First-principles data

DFT (r2SCAN) gives CdInPTe [R3m] a calculated E_gap of 0.19 eV. PBEsol+D3(BJ) predicts that tetragonal SnCdLi2S4 [I-42m] (under biaxial strain of -1.5% in the (001) plane) has a mean atomic volume of 21.3 A^3/atom. When unstrained SnCdLi2S4 (Pmn21) is measured, the volume is 22.48 Å³/atom (296 K, diffraction). DFT (PBEsol) predicts that cubic HfScBa2O6 [Fm-3m] has an isotropic Poisson ratio (VRH) of 0.267, a polycrystalline longitudinal sound velocity of 6.064 km s⁻¹, a transverse sound velocity v_t of the polycrystalline aggregate of 3.420 km s⁻¹ and a Debye temperature from elastic constants of 466.4 K. DFT (r2SCAN) gives tetragonal ZrHfGe2O8 [I-4m2] (under biaxial strain of -1.5% in the (100) plane) a minimum optical phonon frequency ω_min at the Γ point (imaginary modes negative) of 88.05 cm^-1, a mean high-frequency relative permittivity of 4.050 and an orientationally averaged refractive index in the long-wavelength limit of 2.013.